Calculated properties

Crystal	Symmetry	System	Theory	Remark	Result	experimental value
3R-WS2	R3m	sheet, 4 layers	r2SCAN+rVV10	doubtful	IP 5.09 eV	WS2 (R3m): ionisation energy = 5.74 eV (film, 1 layer)
Sb2SnTe4	R-3m, #166	two-dimensional structure, 1 layer	MACE-MPA-0 (machine-learned potential)	doubtful: it includes the strain energy of another functional's geometry	formation energy -0.20 eV per atom	-
O5Ta2 (010) surface	Pmmn, #59	6.5 Å film	PBE0@PBE	-	IP 7.20 eV	-
Cl2Fe (100) surface	P42/mnm, #136	11.9 Å film	PBE	not the ground state	surface energy 0.00 J m-2	-
pyrite-type Se2Zn	-	Se_Zn^{0} defect, 24-atom cell, Zn-rich	MACE-MPA-0 (machine-learned potential)	-	E_f 2.52 eV	-
C4Si3Ta (11-20) surface	P3m1, #156	7.9 Å film	PBEsol	-	WF 4.26 eV	-
CuNi2Sn	Ama2, #40	-	PBE	-	lattice parameter a 4.302 Å; b 9.378 Å; lattice parameter c 5.339 Å; ρ_calc 9.239 g/cm3; mean distance to the closest neighbouring atom 2.571 Å; minimum atomic pair distance r_min 2.540 Å	-
antifluorite Cl6K2Pt	Fm-3m, #225	-	SCAN	doubtful: it includes the strain energy of another functional's geometry	formation energy -1.50 eV per atom	formation enthalpy = -1.43 eV/atom